Computed values

- rhombohedral MgZnO2 [R-3m, rhombohedral], uniaxial strain ε = +1% along [11-20]: rigid-ion Morse (force field) (remark: without LO-TO splitting) highest optical phonon frequency at Γ 705 cm-1
- cubic Mn3CuZn4 [Im-3m, cubic], (111)-plane biaxial strain: -1%: SevenNet-0 (machine-learned potential) V/N 13.5 A^3/atom
- hexagonal VNbSe4 [P-6m2, hexagonal]: PBE magnetic moment per atom 0.16 μB/atom
- orthorhombic GeTiO4 [Pmmm, orthorhombic]: MACE-MPA-0 (machine-learned potential) V/N 10.2 A^3/atom
- cubic gadolinium orthoaluminate [Pm-3m, cubic]: PBE unit-cell edge length a 3.737 Å, crystal density 7.389 g/cm³, ⟨dNN⟩ 2.023 Å [experiment: GdAlO3 (perovskite, Pnma): density = 7.44 g/cm³]
- rhombohedral ScBi2FeO6 [R3, rhombohedral]: PBEsol E_form -1.85 eV/atom
- orthorhombic SnSiO4 [Cmmm, orthorhombic], (100)-plane biaxial strain: +0.8%: LDA strain energy 2.116 meV/atom, mean in-plane stress σ∥ (positive = tensile) 4.318 GPa
- cubic ytterbium(II) selenide [Fm-3m, cubic], at the lattice parameters of YbS: PBE (remark: without LO-TO splitting) highest optical phonon frequency at Γ 164 cm-1
- NaBiF2Br2 [P4mm]: PBE0 calculated VBM–CBM gap 3.18 eV
- hexagonal tungsten monophosphide [P-6m2, hexagonal]: PBE V/N 14.7 A^3/atom [experiment: WP (Pnma): volume = 14.39 Å³/atom (diffraction)]
- Zr3Ag [Pm-3m]: PBEsol (remark: without LO-TO splitting) highest optical phonon frequency at Γ 198 cm-1
- monoclinic Ga2AlInAsBi3 [Cm, monoclinic]: LDA (remark: doubtful) N(E) within ~0.2 eV of EF 0.070 states/eV per atom